Calculated properties

When the (10-10) surface of wurtzite GaN (P63mc) (8.4 Å film) is calculated with DFT-PBE, the ionization energy is 5.66 eV. In experiments on GaN (P63mc), the ionisation energy is 7.5 eV (p-type; sum of electron affinity and band gap).
When Hf substituting for In (site 1 of 2) in In2Ga2AlP5 (Cm) (1 in 6) is calculated with DFT-PBE (remark: doubtful: it includes the strain energy of another functional's geometry), the substitution energy is -0.27 eV.
When the AlLa2O6Sc(11-20) surface (R-3, no. 148) (slab thickness = 11.1 Å) is calculated with DFT-PBEsol, the calculated smallest direct gap is 3.885 eV.
We ran DFT (LDA) on the Mg(Sb) defect (site 1 of 2) in Bi2SSb2Te5 (Cm, no. 8) (substitution level 1/6) (remark: doubtful: it includes the strain energy of another functional's geometry) and found that its substitution energy is -0.95 eV.
We ran HSE06@PBE on KNaLi6Pb2O8 (P1) and found that its calculated band gap is 2.89 eV.
When AgBiAsI (P3m1) is calculated with DFT-PBE, the volume is 29.8 Å³/atom.
We ran PET-OMAD-S (machine-learned potential) on MoPt2-type Pt2V and found that its formation energy is -0.57 eV/atom. Experiment gives it a formation enthalpy of -111.6 kJ/mol (direct synthesis calorimetry at 1473 K).
We ran WC on the gamma-N5P3(100) surface (slab thickness = 6.5 Å) and found that its work function is 6.54 eV.
We ran PET-OMat-S (machine-learned potential) on Na4Au2SbAs (Amm2) and found that its formation energy is -0.48 eV/atom.
When Cu2NiSn (P2_1/m, no. 11) is calculated with DFT-PBEsol, the formation energy is -0.10 eV/atom. Experimentally, Cu2NiSn (alloy, Fm-3m) has a formation enthalpy of -56.39 kJ/mol (298 K, tin solution drop calorimetry).
When the Ge-I(110) surface (slab thickness 6.1 Å, H-passivated) is calculated with DFT-PBE, the distance between the film's outermost nuclei other than H is 3.970 Å and the shortest distance between two atoms other than H is 2.470 Å.
When the rutile O2Ti(100) surface (slab thickness = 4.6 Å) is calculated with DFT-HSE06, the calculated band gap is 4.84 eV. In the lab, bulk O2Ti (rutile, P42/mnm) shows a band gap of 3.0 eV (bulk).
We ran DFT-PBEsol on the O4TaV(100) surface (Cmmm, no. 65) (slab thickness = 9.8 Å) and found that its work function is 4.21 eV.
When F6NiZr (Fm-3m, no. 225) is calculated with DFT-HSE06, the calculated gap between filled and empty levels is 6.326 eV and the largest spin moment on one atom is 1.788 μB.
When the AlAsInP(11-20) surface (R3m, no. 160) (slab thickness = 4.1 Å) is calculated with WC, the electron affinity is 3.61 eV.
When the V(Cr)^{0} defect in CrS4Ti (Cmmm, no. 65) (24-atom simulation cell, with respect to the elemental phases) is calculated with vdW-DF-C09, the formation energy is 3.57 eV.